DFT results

According to DFT (PBE), ordered InP0.25As0.75 (#25) (+3.6% isotropic strain within the (001) plane) has a volume of 29.7 Å³ per atom.
At the r2SCAN meta-GGA level, CuPt-ordered InAs0.5Sb0.5 shows a volume of 31.8 Å³ per atom.
According to AM05, ordered HfGe0.5Si0.5O4 (#82) has a volume of 10.0 Å³ per atom.
At the PET-OMat-S (machine-learned potential) level, ilmenite NiTiO3 (R-3) (-2.4% biaxial strain in the (0001) plane) shows a volume of 10.1 Å³ per atom. In experiments on unstrained NiTiO3 (R-3), the volume is 10.08 Å³/atom (diffraction).
At the DFT-LDA level, PbZnS2 (I4/mcm) shows a volume of 19.9 Å³ per atom.
According to DFT-LDA, ordered Ga0.5In0.5CuO2 (#12) has a volume of 12.1 Å³ per atom.
At the PET-OMat-S (machine-learned potential) level, Pt2PdNiSi4 (#6) shows a volume of 14.5 Å³ per atom.
According to rev-vdW-DF2, Sn4C3Ge (Pmm2) has a volume of 19.1 Å³ per atom.
At the DFT (PBEsol) level, YTaO4 (#115) (under an applied pressure of 4 GPa) shows a volume of 11.0 Å³ per atom. Measurements on YTaO4 (P2/c) at ambient pressure find a volume of 12.21 Å³/atom (diffraction).
At the r²SCAN+D3(BJ) level, Hg3SeTe2 (#156) shows a volume of 32.9 Å³ per atom.
At the PET-OMat-S (machine-learned potential) level, ordered PbZr0.5Ti0.5O3 (#99) shows a volume of 14.3 Å³ per atom.
At the DFT (PBE) level, ordered PbS0.5Se0.5 (#166) shows a volume of 28.4 Å³ per atom.
At the MACE-MPA-0+D3(BJ) (machine-learned potential) level, ordered Hf0.5Zr0.5O2 (#65) shows a volume of 12.9 Å³ per atom.
According to PET-MAD-S 1.6 (machine-learned potential), Hf2Au (#139) has a volume of 20.2 Å³ per atom. As measured, Hf2Au (I4/mmm) has a volume of 20.19 Å³/atom (diffraction).
According to PET-MAD-S 1.6 (machine-learned potential), W3GeSi5 (Imm2) (+1.6% biaxial strain in the (001) plane) has a volume of 14.0 Å³ per atom.
At the MACE-MPA-0+D3(BJ) (machine-learned potential) level, Na2BiSbO4 (C2) (C2 order with 100% unlike pairs) shows a volume of 15.1 Å³ per atom.
At the PBE+D3 level, ordered Mg0.5Zn0.5SnO3 (#146) (+2.4% isotropic strain within the (0001) plane) shows a volume of 12.2 Å³ per atom.
According to DFT (PBEsol), TiCrN2 (#166) (under an applied pressure of 4.5 GPa) has a volume of 8.7 Å³ per atom.
According to PET-MAD-S 1.6 (machine-learned potential), Rb2TiF6 (P-3m1) has a volume of 15.9 Å³ per atom.
According to DFT (PBEsol), Cr3B4 (#71) (+4.5% isotropic strain within the (100) plane) has a volume of 8.3 Å³ per atom. Experiment gives unstrained Cr3B4 (Immm) a volume of 8.20 Å³/atom (diffraction).
At the DFT (PBE) level, ZrSi4C5 (R3m) shows a volume of 11.6 Å³ per atom.
At the DFT (PBEsol) level, MgSiO3 (Cm) (+0.75% biaxial strain in the (100) plane) shows a volume of 9.9 Å³ per atom. Experiment gives unstrained MgSiO3 (Pbca) a volume of 10.39 Å³/atom (diffraction).
According to rigid-ion Morse (force field), ordered SrZr0.5Ti0.5O3 (#123) (under an applied pressure of 5 GPa) has a volume of 12.9 Å³ per atom.
According to PET-OMAD-S (machine-learned potential), Ta2WMoP4 (Pmm2) has a volume of 14.8 Å³ per atom.
According to MACE-MPA-0+D3(BJ) (machine-learned potential), BaSiN2 (#156) has a volume of 16.5 Å³ per atom. As measured, BaSiN2 (Cmce) has a volume of 15.09 Å³/atom (150 K, diffraction).
At the optB88-vdW level, LaTaO4 (I-4m2) shows a volume of 16.5 Å³ per atom. Measurements on LaTaO4 (Cmc21) find a volume of 13.61 Å³/atom (diffraction).
According to DFT (PBEsol), Si (#194) has a volume of 14.0 Å³ per atom. Measurements on Si (Fd-3m) find a volume of 20.02 Å³/atom (298 K, diffraction).
At the DFT (PBE) level, C2Si3 (R3m) shows a volume of 11.8 Å³ per atom.
At the SevenNet-l3i5 (machine-learned potential) level, Fe3Li3Se4 (#8) (remark: doubtful: it relaxed to a cell whose proportions differ from the given one's by over 8%) shows a volume of 19.4 Å³ per atom.
At the optB88-vdW level, PbBrI (#216) (under an applied pressure of 4 GPa) shows a volume of 35.1 Å³ per atom.
At the SevenNet-l3i5 (machine-learned potential) level, ZrVN2 (#164) (-4.5% isotropic strain within the (0001) plane) shows a volume of 10.2 Å³ per atom.
At the DFT (PBE) level, Sc2GeSiO7 (#8) (+0.8% isotropic strain within the (010) plane) shows a volume of 12.4 Å³ per atom.